With vdW-DF-C09, we obtain for a bismuth-for-sulfur substitution (Bi_{S}) (site 2 of 2) in Mo2S2SeTe in No. 156 (1 out of 8) (remark: doubtful: it includes the strain energy of another functional's geometry) a ΔE_sub of 2.51 eV.
Calculations on an antimony-for-germanium substitution (Sb_{Ge}) in CGeSi2 in No. 156 (1 out of 9) with r²SCAN yield an a of 3.474 angstrom, a unit cell dimension c of 5.928 angstrom, a mean distance between the dopant and its 4 nearest neighbours of 2.459 angstrom and a relative change in volume per atom of 1.875 %.
With HSE03, we obtain for a (11-20)-oriented silicon carbide surface in No. 187 (7.7 Å thin film) a CBM depth below vacuum of 4.26 eV. When SiC (4H, P63mc) is measured, the electron affinity is 3.7 eV (approximate).
Calculations on Hf2S2Se4Zr in No. 8 with PBE+D3(BJ) (remark: doubtful) yield a conduction-band effective mass of 0.47 mₑ.
With GGA-PBE, we obtain for a (100)-oriented Sr-122 surface in No. 139 (7.9 Å thin film) (remark: doubtful) a surface energy per unit area of 0.98 J m⁻².
Calculations on the (100) surface of Ag2InAlSe4 in I-4 (15.0 Å film) with GGA-PBEsol yield a computed direct gap Eg,dir of 0.568 eV.
With GGA-PBEsol, we obtain for MgBi2O6 in Pmn21 a ΔEf of -1.19 eV atom⁻¹.
With SCAN, we obtain for a (10-10)-oriented film of cadmium selenide (approx. thickness 8 Å, S instead of the outermost Se) a CBM depth below vacuum of 4.42 eV.
With GGA-PBEsol, we obtain for a (11-20)-oriented BInNSb surface in No. 156 (3.6 Å thin film) a computed direct gap Eg,dir of 0.691 eV.
Calculations on B3 silver chloride with r²SCAN yield a largest normal-mode wavenumber at the simulation cell's Brillouin-zone center of 199.9 1/cm.
Calculations on barium calcium tungstate in No. 87 with r²SCAN+rVV10 yield a mean atomic volume of 14.7 A^3/atom. Experimentally, it has a volume of 14.81 Å³/atom (diffraction).
Calculations on In2SeS in P3m1 with HSE06 yield a computed direct gap Eg,dir of 1.324 eV.
Calculations on an arsenic-for-germanium substitution (As_{Ge}) in GeSi2 in No. 164 (1 out of 8) with RPBE (remark: doubtful: it includes the strain energy of another functional's geometry) yield a ΔE_sub of 0.56 eV.
With GGA-PBEsol, we obtain for the (11-20) surface of ferroelectric LiTaO3 in R3c (10.4 Å film) a CBM depth below vacuum of 3.31 eV.
Calculations on Mg3ZnSeS3 in Amm2 with GGA-PBEsol (remark: doubtful) yield an average high-frequency dielectric constant of 6.755.
Calculations on a (11-20)-oriented 4H-zinc sulfide surface in No. 186 (7.6 Å thin film) with PBE0 yield an E_vac − E_VBM of 7.26 eV. As measured, ZnS (phase not stated) has an ionisation energy of 7.5 eV.
Calculations on a gallium-for-cadmium substitution (Ga_{Cd}) in AlCdInO4 in No. 74 (1 out of 4) with GGA-PBEsol yield an a of 5.992 angstrom, a length of lattice vector b of 6.333 angstrom, a unit cell dimension c of 8.840 angstrom, a mean distance between the dopant and its 4 nearest neighbours of 1.957 angstrom and a relative change in volume per atom of -1.267 %.
With LDA, we obtain for a (100)-oriented MoPt4V surface in No. 12 (16.8 Å thin film) (remark: doubtful: it includes the strain energy of another functional's geometry) a surface energy per unit area of 3.16 J m⁻².
Calculations on a sheet of InGaSeTe in P3m1 (4 layers) with HSE06@PBE (remark: doubtful) yield an E_vac − E_VBM of 5.02 eV.
With GGA-PBE, we obtain for Al3Cu2In in No. 42 (remark: doubtful: it includes the strain energy of another functional's geometry) a ΔEf of -0.03 eV atom⁻¹.
With r²SCAN, we obtain for a neutral O interstitial in WMoTe4 in P21/m (24-atom cell, from the pure elements) (remark: doubtful: it includes the strain energy of another functional's geometry) an E_form of -0.29 eV.
Calculations on a (11-20)-oriented N2TaW surface in No. 156 (6.1 Å thin film) with GGA-PBEsol yield a CBM depth below vacuum of 3.91 eV.
With GGA-PBE, we obtain for a neutral W interstitial in TiWC in P3m1 (27-atom cell) an electronic density of states near the Fermi level (within about 0.4 eV) of 0.387 states/eV per atom.
Calculations on Se4TaW in No. 187 with PBE+D3(BJ) yield an a of 3.353 angstrom and a unit cell dimension c of 12.70 angstrom.
Calculations on BiSbSeTe2 in No. 160 with LDA (remark: doubtful: it includes the strain energy of another functional's geometry) yield a ΔEf of -0.25 eV atom⁻¹.
With GGA-PBE, we obtain for a (001)-oriented monoclinic zirconia surface in No. 14 (5.3 Å thin film) (remark: doubtful: the cells may differ in a second way, such as a distortion that only some of them made, so their differences needn't come from the stated change) a CBM depth below vacuum of 3.10 eV. As measured, ZrO2 (phase not stated) has an electron affinity of 2.5 eV.
Calculations on Al3AsP2 in No. 8 with GGA-PBE yield a ΔEf of -0.58 eV atom⁻¹.
Calculations on a neutral vacant platinum site (Va_{Pt}) in potassium tetrachloroplatinate in No. 123 (28-atom supercell) with r²SCAN yield a cell spin magnetic moment of 2 μB and a maximum local spin moment of 0.323 μB.
With PET-OMAD-S (machine-learned potential), we obtain for a (001)-oriented B1 indium nitride surface (13.9 Å thin film) a surface energy per unit area of 0.84 J m⁻².
With PBE+D3(BJ), we obtain for AsS6TaV2 in No. 8 a mean layer spacing of 6.731 angstrom.
Calculations on InGaAl2N4 in Cm with r²SCAN yield an a of 11.89 angstrom, a length of lattice vector b of 3.220 angstrom and a unit cell dimension c of 11.23 angstrom.
With GGA-PBEsol, we obtain for Al4AsIn2P5 in No. 156 a conduction-band effective mass of 0.40 mₑ.